Computed values

Calculations on YTiGe (P4/nmm) with r²SCAN yield an atomic volume of 21.0 A^3/atom. As measured, YTiGe (P4/nmm) has a volume of 20.85 Å³/atom (diffraction).
With WC, we obtain for TiSiC2 (R3m, no. 160) (at 3 GPa) an atomic volume of 11.6 A^3/atom.
Calculations on Zn3InAl (P63mc) with SG4 yield an atomic volume of 17.0 A^3/atom.
Calculations on NaFeS3 (R-3) (+1% biaxial strain in the (0001) plane) with PET-MAD-S 1.6 (machine-learned potential) (remark: doubtful: it relaxed to a cell whose proportions differ from the given one's by over 8%) yield an atomic volume of 18.8 A^3/atom.